TiVO$_{4}$, (110)-oriented film, about 14 Å thick ({112} on the underlying tetragonal axes), with Se for the outermost O | r²SCAN (remark: doubtful: the cell isn't fully relaxed) | magnetization M 0.17 μB per atom
GeS2 [I-42d], Ir substituting for Ge, 1 in 10 | GGA-PBEsol | total magnetic moment per cell 1 Bohr magnetons | largest atomic spin magnetic moment 0.332 Bohr magnetons
tetragonal ordered Ga$_{0.6}$Al$_{0.4}$As [I-4m2, tetragonal], (100) face, 8.0 Å film | DFT-LDA | theoretical band-gap energy 1.08 eV; vs observed: Ga0.6Al0.4As (alloy, F-43m): band gap 1.92 eV (film, 296 K, band-edge photoluminescence peak energy, composition by AES)
zircon-type scandium orthovanadate [I4$_{1}$/amd, tetragonal], (110) face, 12.0 Å film | HISS | theoretical lowest direct band-gap energy E$_{dir}$ 4.793 eV; vs observed: bulk ScVO4 (I41/amd): optical gap 3.49 eV (77 K, lowest band of the luminescence excitation spectrum)
rhombohedral Cd$_{7}$HgS$_{7}$Se [R3m, rhombohedral], neutral sulfur vacancy (VS) (site 3 of 7), 48-atom cell, from the pure elements | r2SCAN+SOC (remark: doubtful: it includes the strain energy of another functional's geometry) | ΔE$_{f}$ 3.04 eV
monoclinic silver monoxide [C2/c, monoclinic] | HSE (remark: doubtful) | theoretical band-gap energy 0.76 eV; vs observed: AgO (P21/c): band gap 1.0 eV (lower end of a quoted experimental range)
monoclinic HfMnO$_{4}$ [P2/c, monoclinic] | GGA-PBEsol (remark: not the ground state) | transverse acoustic velocity v$_{T}$ in polycrystalline form 3.491 km s⁻¹ | Θ$_{D}$ (elastic) 538.0 K
tetragonal La$_{4}$YCu$_{5}$ [P4/mmm, tetragonal], potassium on the lanthanum site (KLa) (14-fold site), 25% K | GGA-PBEsol | density of states within about 0.4 eV of the Fermi energy 0.912 states/eV per atom
tetragonal Sc$_{2}$NiIn$_{8}$ [P4/mmm, tetragonal] | HISS | density of states within about 0.4 eV of the Fermi energy 0.308 states/eV per atom
infinite-layer SrCuO$_{2}$ [P4/mmm, tetragonal], arsenic on the copper site (AsCu), 1 in 8 | DFT-LDA | density of states within about 0.4 eV of the Fermi energy 0.208 states/eV per atom
Mg14GaSn [Amm2] | DFT-LDA | density of states within about 0.4 eV of the Fermi energy 0.387 states/eV per atom
monoclinic ordered Ge$_{0.75}$Si$_{0.25}$ [P2$_{1}$/m, monoclinic], (100) face, 13.7 Å film, hydrogen-capped | HSEsol | theoretical band-gap energy 1.26 eV
HfSb [P213], Zr substituting for Hf, 1 in 16 | r²SCAN | density of states within about 0.4 eV of the Fermi energy 0.390 states/eV per atom
monoclinic lithium metatitanate [C2/c, monoclinic], neutral lithium vacancy (VLi) (site 2 of 2), 36-atom cell | DFT-LDA (remark: doubtful) | total magnetic moment per cell 0.000 Bohr magnetons | largest atomic spin magnetic moment 0.000 Bohr magnetons
InCu3O2 [Cmce], (110) surface, 9.2 Å film | HSE | theoretical band-gap energy 1.09 eV
A15 Ta$_{3}$Au, silver on the gold site (AgAu), 1 in 8 | r²SCAN | ΔE$_{sub}$ 1.26 eV